HSEsol+SOC gives tetragonal intermetallic Ba2SrAg in P4mm a mean atomic volume of 44.7 A^3/atom.
r2SCAN+rVV10 gives monoclinic Zn3MgSeTe2S in Pm a mean atomic volume of 25.4 A^3/atom.
r2SCAN predicts that NbIr in P4/mmm (-1% uniaxial strain along [100]) has a lattice constant c of 3.884 Å, a mass density of 15.01 g/cm3, an average distance from each atom to its closest neighbor of 2.798 Å, a distance from iridium to the closest atom in its first coordination shell of 2.798 Å, a first-shell Ir bond distance (max.) of 2.867 Å and a mean ε_trans of 0.258 %. In experiments on unstrained NbIr (L1_0, P4/mmm), the density is 15.2 g/cm³. In experiments on unstrained NbIr (P4/mmm), a = 2.85, c = 3.861 Å (diffraction).
HISS gives hexagonal intermetallic BaAgBi in P6_3/mmc a mean atomic volume of 33.5 A^3/atom. Measurements on it find a volume of 32.39 Å³/atom (diffraction).
PBEsol predicts that trigonal Ga3SbN3As in P3m1 (lattice parameters set to Ga3AlN3As values) has an electronic DOS in a window of about ±0.2 eV centered on the Fermi energy of 0.230 states/eV per atom.
revTPSS predicts that bcc molybdenum ((111) biaxial strain, ε = +0.8%) has a mean atomic volume of 15.7 A^3/atom. When unstrained Mo (Im-3m) is measured, the volume is 15.57 Å³/atom (diffraction).
MACE-MPA-0 (machine-learned potential) predicts that wurtzite cadmium oxide (under uniaxial strain of +1% in the [1-100] direction) has a total energy per atom referenced to zero strain of 0.284 meV/atom and an axial stress under uniaxial loading (tensile positive) of 0.536 GPa.
HSE06 gives monoclinic Y2H2O2SeS in Pm a theoretical lowest direct band-gap energy E_dir of 3.765 eV.
r2SCAN predicts that triclinic Bi4O7 (bismuth oxide) in P-1 (remark: without LO-TO splitting) has a top zone-centre optical mode of 650 cm-1.
PBEsol gives tetragonal intermetallic HfPt5Al in P4/mmm a frequency of the lowest Γ-point optical mode (negative values denote imaginary frequencies) of 89.92 cm-1, a phonon-limited basal-plane resistivity at 300 K of 8.005 micro-ohm cm, an e-ph resistivity at 300 K (I ∥ c) of 17.43 micro-ohm cm, a λep of 0.162 and an electron mean free path at 300 K of 24.23 nm.
r2SCAN predicts that orthorhombic PdTiGeSi in Pmn2_1 (remark: without LO-TO splitting) has a top zone-centre optical mode of 372 cm-1.
LDA gives hexagonal NaClF2 in P6_3/mmc a theoretical energy gap of 2.07 eV.
LDA predicts that trigonal AgCs2GaF6 (silver cesium gallium fluoride) in P-3m1 has a mean atomic volume of 18.6 A^3/atom.
r2SCAN+SOC gives Cs2Pb2I2Cl3Br in Amm2 a mean atomic volume of 40.2 A^3/atom.
PBEsol predicts that hexagonal RbScTe2 (rubidium scandium telluride) in P6_3/mmc has a frequency of the lowest Γ-point optical mode (negative values denote imaginary frequencies) of 32.13 cm-1, a mean high-frequency relative permittivity of 8.399 and a long-wavelength refractive index n∞ averaged over polarisation directions of 2.898.
r2SCAN gives tetragonal AlNiP (aluminum nickel phosphide) in I4/mmm a mass density of 4.926 g/cm3, an average distance from each atom to its closest neighbor of 2.384 Å, a lattice constant a of 3.791 Å, a lattice constant c of 10.94 Å and a ⟨d⟩ from the Al site to its 9 NNs of 2.560 Å.
PET-OMat-S (machine-learned potential) gives tetragonal Ga2GeTe in I-42d (4 GPa) (remark: without LO-TO splitting) a top zone-centre optical mode of 299 cm-1.
r2SCAN gives CoFeSb in P4/nmm (remark: doubtful: two programs disagree under PBEsol) a mass density of 8.306 g/cm3, a lattice constant a of 3.901 Å, a lattice constant c of 6.215 Å and a ⟨d⟩ from the Co site to its 9 NNs of 2.646 Å.
SOGGA11 gives tetragonal intermetallic HfTiNbAu in P4mm a heat of formation of -0.30 eV/atom.
PBEsol+DMFT gives rhombohedral intermetallic CoNi2Al in R-3m (lattice parameters set to CoNi2Cu values) a maximum dynamically screened moment of a d shell in the paramagnetic state of 0.972 μ_B, an instantaneous d-shell moment (maximum over sites) of 1.665 μ_B and a QP mass enhancement of 2.293.
PBEsol gives AlB2N2P in I-4m2 (+3% uniaxial strain along [110]) (remark: without LO-TO splitting) a top zone-centre optical mode of 920 cm-1.
vdW-DF-cx predicts that cubic Ru3NbN4 (ruthenium niobium nitride) in Pm-3m (remark: doubtful) has a largest local magnetic moment (spin contribution) of 0.000 μ_B.
PBEsol gives cristobalite-type germanium dioxide in P4_12_12 ((110) biaxial strain, ε = +2%) a mean atomic volume of 15.3 A^3/atom. In the lab, unstrained GeO2 (P42/mnm) shows a volume of 9.22 Å³/atom (diffraction).
GW (G0W0@r2SCAN) predicts that rhombohedral VCu3S3Se in R3m has a theoretical lowest direct band-gap energy E_dir of 2.378 eV.